{"compound": "Li₂S", "space_group": "Fm-3m, cubic", "system": "lattice fixed to that of Li₂Se", "method": "HSE06@PBE", "calculated smallest direct gap [eV]": 4.454}
{"compound": "ordered Sn₀.₅Ge₀.₅Se₀.₅Te₀.₅", "space_group": "Pm, monoclinic", "system": "under uniaxial strain of +1.6% in the [010] direction, other dimensions fixed", "method": "LDA", "calculated smallest direct gap [eV]": 0.520}
{"compound": "Sc₂Ge₂Te₅", "space_group": "P-3m1, trigonal", "method": "PBE", "calculated smallest direct gap [eV]": 0.774}
{"compound": "LiNbO3-type ZnGeO₃", "method": "r2SCAN", "calculated smallest direct gap [eV]": 2.380}
{"compound": "LiAgTa₂O₆", "space_group": "R32, rhombohedral", "system": "(0001) biaxial strain, ε∥ = +3%, ε⊥ = 0", "method": "HSE06@PBE", "calculated smallest direct gap [eV]": 3.992}
{"compound": "ordered Mg₀.₅Hg₀.₅I₂", "space_group": "P-4m2, tetragonal", "method": "LDA", "calculated smallest direct gap [eV]": 1.558}
{"compound": "K4BePAs", "space_group": "R3m", "system": "+3.38% shear strain between [1-100] and [0001]", "method": "PBE+D3(BJ)", "calculated smallest direct gap [eV]": 0.779}
{"compound": "cubic BAs", "method": "GW (G₀W₀@PBE)", "calculated smallest direct gap [eV]": 4.090, "measured": "smallest direct gap = 4.12 eV (zinc blende, 300 K, spectroscopic ellipsometry)"}
{"compound": "cubic Ba₂YTaO₆", "system": "P = 2.5 GPa", "method": "HSE06", "calculated smallest direct gap [eV]": 5.017, "measured": "Ba2YTaO6 (Fm-3m) at ambient pressure: band gap = 4.6 eV (powder, diffuse reflectance)"}
{"compound": "zinc-blende GaAs", "system": "(110) plane strained biaxially by -0.75%", "method": "GW (G₀W₀@PBE)", "calculated smallest direct gap [eV]": 1.013, "measured": "unstrained GaAs (F-43m): band gap = 1.42 eV (300 K, bulk)"}
{"compound": "ordered SnS₁.₅Se₀.₅", "space_group": "P3m1, trigonal", "method": "HSE06@PBE", "calculated smallest direct gap [eV]": 1.655}
{"compound": "Li3AsO4", "space_group": "I4/mmm", "system": "on the lattice of Li3TaO4", "method": "HSE06", "calculated smallest direct gap [eV]": 3.405}
{"compound": "tetragonal SrTiO₃", "method": "HSE06", "calculated smallest direct gap [eV]": 3.379, "measured": "band gap = 3.26 eV (perovskite, single crystal, 3 K, optical absorption)"}
{"compound": "LaYAl₂O₆", "space_group": "R32, rhombohedral", "system": "(0001) plane strained biaxially by +0.5%", "method": "HSE06@PBE", "calculated smallest direct gap [eV]": 6.735}
{"compound": "InGaO₃", "space_group": "R-3, rhombohedral", "system": "under uniaxial strain of -2.4% in the [1-100] direction, other dimensions fixed", "method": "PBE", "calculated smallest direct gap [eV]": 1.828, "measured": "unstrained InGaO3 (β-Ga2O3 type, C2/m): band gap = 3.3 eV (approximate)"}
{"compound": "GeSi₂O₆", "space_group": "C2, monoclinic", "method": "PBEsol", "calculated smallest direct gap [eV]": 4.846}
{"compound": "ordered BaZr₀.₅Ti₀.₅O₃", "space_group": "P4/mmm, tetragonal", "method": "PBE0", "calculated smallest direct gap [eV]": 4.634}
{"compound": "β-NaFeO2-type MgSiN₂", "system": "uniaxial strain ε = +1.2% along [010]", "method": "HSE03", "calculated smallest direct gap [eV]": 5.667, "measured": "MgSiN2 (Pna21): smallest direct gap = 6.35 eV (film, optical transmittance)"}
{"compound": "ScIn₂AlO₆", "space_group": "R3, rhombohedral", "method": "B3LYP", "calculated smallest direct gap [eV]": 5.004}
{"compound": "InGaPAs", "space_group": "P-4m2", "system": "-2.4% biaxial strain in the (110) plane", "method": "HSE06@PBE", "calculated smallest direct gap [eV]": 0.950}
{"compound": "GaAlO₃", "space_group": "R32, rhombohedral", "method": "HSE06@PBE", "calculated smallest direct gap [eV]": 5.968, "measured": "GaAlO3 (alloy, R-3c): band gap = 6.45 eV (film, XPS energy-loss onset)"}
{"compound": "o-HfO₂", "space_group": "Pca2₁, orthorhombic", "method": "GLLB-SC", "calculated smallest direct gap [eV]": 7.702, "measured": "HfO2 (monoclinic, P21/c): smallest direct gap = 5.61 eV (powder, 300 K, diffuse reflectance)"}
{"compound": "TiSiC2", "space_group": "P63mc", "method": "HSEsol", "calculated smallest direct gap [eV]": 1.637}
{"compound": "YSc₂Ga₃N₆", "space_group": "P3m1, trigonal", "method": "LDA", "calculated smallest direct gap [eV]": 1.232}
{"compound": "Mg3Zn3Al4N8", "space_group": "C2", "system": "-3% uniaxial strain along [010]", "method": "LDA", "calculated smallest direct gap [eV]": 2.225}
{"compound": "RbBa2PCl2", "space_group": "P-6m2", "method": "GW (G₀W₀@PBE)", "calculated smallest direct gap [eV]": 2.238}
{"compound": "LaSi₂NbO₈", "space_group": "I-4m2, tetragonal", "method": "HSE06", "calculated smallest direct gap [eV]": 3.835}
{"compound": "WS₂", "system": "2D sheet, +3.2% in-plane uniaxial strain perpendicular to the shortest lattice vector, other dimensions fixed", "method": "HSE06@PBE", "calculated smallest direct gap [eV]": 2.096}
{"compound": "CdSnO3", "space_group": "R32", "method": "PBE+D3", "calculated smallest direct gap [eV]": 0.564, "measured": "CdSnO3 (Pnma): optical gap = 3.0 eV (at an unstated temperature)"}
{"compound": "Sc2GaAlO6", "space_group": "R3", "method": "PW91", "calculated smallest direct gap [eV]": 4.503}
{"compound": "ordered MoSe₀.₅Te₁.₅", "space_group": "P3m1, trigonal", "system": "uniaxial strain ε = +2% along [0001]", "method": "rVV10", "calculated smallest direct gap [eV]": 0.750}
{"compound": "Ba₂PbWO₆", "space_group": "I4/m, tetragonal", "system": "lattice fixed to that of Ba₂CaWO₆", "method": "SCAN", "calculated smallest direct gap [eV]": 1.770}